At the PBEsol level, chalcopyrite CuInSe2 (space group I-42d) (+0.8% biaxial strain in the (110) plane) (remark: without LO-TO splitting) shows a highest zone-center phonon frequency of 208 cm-1. When unstrained CuInSe2 (I-42d) is measured, the highest zone-centre phonon is 212 cm⁻¹ (unpolarised far-infrared reflectivity).